DFT results

compound	symmetry	system	functional	remark	result	lab value
Heusler SnCuNi2	-	-	SOGGA11	-	volume 14.3 Å³ per atom	volume = 13.05 Å³/atom (diffraction)
Ti-Mo compound Ti3Mo5	P4/mmm, tetragonal	-	mBEEF	-	DOS near E_F (about ±0.2 eV) 1.060 states/eV per atom	-
nickel gallium fluoride NiGaF5	Immm, orthorhombic	-	r²SCAN	-	net magnetic moment μ 0.29 Bohr magnetons per atom	-
In4P2AsSb	Pmm2, orthorhombic	-	PET-OMat-S (machine-learned potential)	-	lowest zone-centre optic mode frequency (negative when imaginary) 44.47 1/cm	-
AlIn3P3As	Cm, monoclinic	-1.2% biaxial strain in the (010) plane	r²SCAN	-	average electron effective mass 0.11 m_e	-
Hg2Mg2Se3S	Pm, monoclinic	-	r2SCAN+rVV10	-	median optical excitation energy 5.029 eV	-
chromium titanium niobium nitride CrTi2NbN4	I-4m2, tetragonal	-	TM	doubtful: it includes the strain energy of another functional's geometry	formation enthalpy -1.33 eV/atom	-
Ir-Zn-Ga compound Ir4ZnGa3	P4/mmm, tetragonal	-	HSE06	-	theoretical VBM–CBM gap 0.00 eV	-